an optimally tuned hybrid (PBE-based) gives wolframite-type gallium tantalate (P2/c) a tuned share of exact exchange at short range of 24.6 % and a spread of the Wannier function that it's tuned on of 1.02 Å².

r²SCAN gives KCrH3 (Pm-3m) a largest atomic moment of 2.99 μB, a magnetisation of 0.79 T, a size of the spin polarisation at Fermi level of 100 % and a lead of parallel spins over the best other order of 124 meV per magnetic atom.

r²SCAN predicts that LiAl(PO$_4$)(OH) (P-1) has a volume of 9 Å³ per atom. As measured, LiAl(PO4)(OH) (P-1) has a volume of 8.90 Å³/atom (diffraction).

r²SCAN predicts that SmReB2 (No. 62) has a formation energy of -0.5 eV per atom.

r²SCAN gives Co3Rh3Ga2B (P-62m) a calculated band gap of 0.0 eV.

r²SCAN gives K$_2$PtSb$_2$ (Cmmm) a net magnetic moment of 0.0 μB per atom.

r²SCAN predicts that SrHg$_2$Ge$_2$ (I4/mmm) has a net magnetic moment of 0.0 μB per atom.

r2SCAN+U fit to orders, Monte Carlo predicts that Cs$_2$NiFeO$_4$ (C2) (transition: Néel) has a Néel temperature by the fit to orders of 837 K.